Calculated properties

With PBE, we obtain for monoclinic Cd4MgTe6Zn (Cm) (ε_biax = +1% in the (001) plane) a directionally averaged hole effective mass (harmonic mean) of 0.188 m_0, a strain energy of 1.067 meV/atom and a mean in-plane stress (negative in compression) of 0.490 GPa.
Calculations on rhombohedral ordered AlAs0.75Sb0.25 (R3m) (ε_biax = +3.6% in the (10-10) plane) with PBEsol yield a c lattice constant of 41.65 angstrom, a D_calc of 3.688 g/cc, a mean nearest-neighbor separation of 2.515 angstrom, a shortest Sb nearest-neighbour distance of 2.604 angstrom, a d_max from Sb to its first coordination shell of 2.725 angstrom and a strain along the (10-10) plane normal of -2.261 %.
With SevenNet-0 (machine-learned potential), we obtain for Fe3Ni2 (C2/m) a Voigt–Reuss–Hill shear modulus of 50.03 GPa, a Hill-averaged Young's modulus of 133.4 GPa, a Poisson's ratio (Hill) of 0.334, a polycrystalline longitudinal sound velocity of 4.902 km s⁻¹, a transverse sound velocity v_t of the polycrystalline aggregate of 2.449 km s⁻¹ and a Debye temperature from elastic wave velocities of 364.1 K. In the lab, Fe0.60Ni0.40 (alloy, Fm-3m) shows a shear modulus of 72 GPa (paramagnetic-state modulus).
Calculations on Au5Ag3Sn8 (P-3m1) with PBEsol yield a ΔE_f of -0.2 eV per atom.
With PBE+D4, we obtain for monoclinic ordered Al0.625In0.125Ga0.25Sb0.25As0.75 (Pm) a directionally averaged hole effective mass (harmonic mean) of 0.292 m_0.
With revPBE, we obtain for hexagonal Fe2W (P63/mmc) (remark: doubtful) a density of electronic states g(E) within roughly 0.4 eV on either side of the Fermi level of 1.045 states/eV per atom, a spin polarization P close to the Fermi level of 11.08 % and a maximum spin magnetic moment on a single atom of 1.553 μB.
Calculations on tetragonal N3Nb4 (ε_biax = +2% in the (001) plane) with PBEsol yield a density of electronic states g(E) within roughly 0.2 eV on either side of the Fermi level of 0.415 states/eV per atom, a strain energy of 19.32 meV/atom and a mean in-plane stress (negative in compression) of 12.77 GPa.
With PBEsol, we obtain for monoclinic C4Ta2TiV (P2/m) (ε_biax = +2% in the (010) plane) a calculated band gap of 0.0 eV.
With PET-OMAD-S (machine-learned potential), we obtain for AuIn4 (C2/m) (+2% biaxial strain in the (100) plane) a volume of 24 Å^3/atom.
With PBE, we obtain for elpasolite caesium silver antimony chloride a static dielectric constant ε_0 of 15.
Calculations on cubic nickel sulphide (NiS) (F-43m) with r2SCAN yield a density of electronic states g(E) within roughly 0.4 eV on either side of the Fermi level of 0.977 states/eV per atom and a maximum phonon frequency at Γ (simulation cell) of 347.5 cm-1.
With SevenNet-0 (machine-learned potential), we obtain for trigonal Au3In2Pd3Sn (P3m1) a volume of 20 Å^3/atom.
Calculations on M'-yttrium orthotantalate (P2/c) with CHGNet 0.3.0 (machine-learned potential) (remark: without LO-TO splitting) yield a highest-frequency Γ mode without LO–TO splitting of 797 cm-1. In experiments on it, the highest zone-centre phonon is 818 cm⁻¹ (M' (modified monoclinic), powder, Raman-active modes only, Raman spectroscopy).
With LDA, we obtain for tetragonal CoFeNiPt (P4mm) a total magnetic moment per atom of 1.4 Bohr magnetons per atom. Experimentally, CoFeNiPt (alloy, Fm-3m) has a saturation moment per atom of 1.452 μB (50 K, isothermal magnetization).
With SevenNet-l3i5 (machine-learned potential), we obtain for trigonal HgPbTe2 (P3m1) a Voigt–Reuss–Hill shear modulus of 3.38 GPa, a Hill-averaged Young's modulus of 9.68 GPa, a second-order elastic constant C11 of 33.40 GPa, a second-order elastic constant C12 of 18.49 GPa, a second-order elastic constant C13 of 19.03 GPa and a second-order elastic constant C33 of 43.03 GPa.
With PBEsol, we obtain for tetragonal In4N5Y (I4/m) (ε_biax = -0.75% in the (001) plane) a calculated smallest valence-to-conduction band gap at the same k-point of 0.950 eV.
Calculations on wurtzite gallium monophosphide (P63mc) (ε_biax = +0.75% in the (0001) plane) with PBEsol (remark: without LO-TO splitting) yield a highest-frequency Γ mode without LO–TO splitting of 364 cm-1. In the lab, unstrained GaP (zincblende, F-43m) shows a highest zone-centre phonon of 365 cm⁻¹ (quoted experimental phonon frequency).
With LDA, we obtain for orthorhombic sodium metagermanate (Na2GeO3) (Cmc21) (pressurized to 20 GPa) an effective mass of electrons of 0.40 m_0.
Calculations on tetragonal AlGaN3Sc (I4mm) with PW91 (remark: doubtful) yield an effective mass of electrons of 0.26 m_0.
Calculations on MnCd3 (P4/mmm) with vdW-DF2 yield a calculated band gap of 0.0 eV.
Calculations on hexagonal MoN2Nb (P63/mmc) with MACE-MPA-0 (machine-learned potential) yield a Voigt–Reuss–Hill shear modulus of 181.8 GPa, a Hill-averaged Young's modulus of 477.1 GPa, a second-order elastic constant C11 of 666.8 GPa, a second-order elastic constant C12 of 312.6 GPa, a second-order elastic constant C13 of 249.5 GPa and a second-order elastic constant C33 of 869.4 GPa.
Calculations on wurtzite gallium monoarsenide (P63mc) with BLYP yield a volume of 25 Å^3/atom. In experiments on GaAs (F-43m), the volume is 22.59 Å³/atom (diffraction).
With PBEsol, we obtain for cubic BaHg3 (Pm-3m) a D_calc of 10.50 g/cc, a mean nearest-neighbor separation of 3.458 angstrom, a unit-cell edge length a of 4.890 angstrom and a ⟨d_NN⟩ (Ba site, 12-fold coordination) of 3.458 angstrom.
Calculations on trigonal As5In6P (P3m1) with GFN1-xTB (tight binding) (remark: without LO-TO splitting) yield a highest-frequency Γ mode without LO–TO splitting of 335 cm-1.
With LDA, we obtain for tetragonal Ag4KO4Sc (I-4m2) (pressurized to 20 GPa) (remark: doubtful) a directionally averaged hole effective mass (harmonic mean) of 1.433 m_0.
With PBEsol, we obtain for trigonal NiPdSi (P3m1) (under uniaxial strain of +1.5% in the [1-100] direction, other dimensions fixed) a density of electronic states g(E) within roughly 0.2 eV on either side of the Fermi level of 0.508 states/eV per atom, a strain energy of 2.215 meV/atom and a tension-positive uniaxial stress of 4.039 GPa.
Calculations on monoclinic ordered Ge1.5Si1.5N4 (C2) with MACE-MPA-0 (machine-learned potential) yield a bulk modulus of 210 GPa.
With PBE, we obtain for Li2CdSnSi2 (R3m) a density of electronic states g(E) within roughly 0.2 eV on either side of the Fermi level of 0.163 states/eV per atom.
With HSEsol, we obtain for lithium niobite (LiNbO2) (uniaxial strain ∥ [0001]: -3.6%) a calculated band gap of 2.3 eV.
With GFN1-xTB (tight binding), we obtain for beta-copper tetraiodomercurate (I-42m) an effective mass of electrons of 0.23 m_0.
Calculations on FeNi (Pm-3m) with PW91 yield a density of electronic states g(E) within roughly 0.2 eV on either side of the Fermi level of 1.574 states/eV per atom, a ⟨v_F⟩ of 2.740 10⁵ m/s, a spin polarization P close to the Fermi level of -79.63 % and a maximum spin magnetic moment on a single atom of 2.831 μB. Measurements on Fe0.5Ni0.5 (alloy, Fm-3m) find an ordered moment of 2.54 μB (single crystal, for Fe, 300 K, disordered, neutron scattering).
With LDA, we obtain for tetragonal HfNbO8Zr2 (P-4m2) (remark: doubtful: it includes the strain energy of another functional's geometry) a ΔE_f of -3.6 eV per atom.